Computed values

When Pr3 Sb5 Ti1 (P6₃/mcm) is calculated with r2SCAN+rVV10, the mean atomic volume is 27.0 A^3/atom. Measurements on Pr3 Sb5 Ti1 (P63/mcm) find a volume of 26.33 Å³/atom (295 K, diffraction).